Computed values

* Mo2PrSi2C [P4/mmm]: isotropic Eliashberg theory in PBEsol isotropic Eliashberg T_c 4.9 K
* Zn3MoN4 [Pmn21]: DFT (r2SCAN) volume per atom 12.1 Å3/atom [lab value: volume = 12.33 Å³/atom (295 K, diffraction)]
* monazite-type BiPO4 [P21/c]: DFT (r2SCAN) volume per atom 12.4 Å3/atom [lab value: BiPO4 (P21/m): volume = 13.44 Å³/atom (diffraction)]
* YMn6Sn4Ge2 [P6/mmm], (10-11) surface: DFT (r2SCAN) work function Φ 4.43 eV
* SnP2S6 [R3]: HSE06 with spin-orbit coupling where it matters, averaged at 300 K, over all directions average hole effective mass (HSE06) 1.15 m0
* MgCuAs [F-43m]: r²SCAN, with independent particles Im(ñ) of the film at 193 nm 2.48, index of refraction of the film at 193 nm 1.49
* TiSn4O10 [P-421m], temperature: 300: DFT (PBEsol) κ_lat,c (300 K, BTE, PBEsol) 5.06 W/(m·K)
* IrMgO4 [P2/c], double counting: following, bands: r2scan, kelvin: 600, wavelength: 633: r²SCAN+DMFT at 600 K with no U on the anions (remark: as a metal, which may be false) theoretical paramagnetic-state gap in the dynamical mean-field theory calculation of optical properties 0.0 eV, light transmittance τ_v (10 nm film, DMFT) 55.3 %